First-principles data

| formula | space group | functional | result | experimental value |
|---|---|---|---|---|
| huanzalaite (magnesium wolframate) | - | BEEF-vdW | bulk modulus 129 GPa | bulk modulus 144 GPa (single crystal, high-pressure single-crystal diffraction of Macavei and Schulz) |
| thortveitite-type dimanganese diphosphate | No. 12 | DFT-LDA | lattice constant a 6.525 Å; lattice constant b 8.382 Å; lattice constant c 4.503 Å; cell angle β 102.66 degrees | a = 6.62, b = 8.578, c = 4.538 Å (powder, 296 K, X-ray diffraction, on the paper's own axes) |
| rock-salt europium sulphide | No. 225 | DFT (PBE) | lattice constant a 5.840 Å | a = 5.957 Å (NaCl type (B1)) |
| layered lithium cobalt dioxide | No. 166 | optB88-vdW | lattice constant a 2.840 Å; lattice constant c 13.928 Å | a = 2.817, c = 14.059 Å (powder) |